Calculated properties

According to DFT (r2SCAN), SrSn4 (Cmcm) has an average volume per atom of 29.0 Å^3/atom. In experiments on it, the volume is 28.32 Å³/atom (293 K, diffraction).

According to DFT (r2SCAN), CsSrH3 (Pm-3m) has an average volume per atom of 23.0 Å^3/atom.

According to r2SCANh, Mg3CdZn4Si6As12S2 (R3) has an average volume per atom of 22.3 Å^3/atom.

According to DFT (r2SCAN), MgZr7O15 (P-1) has an average volume per atom of 11.5 Å^3/atom.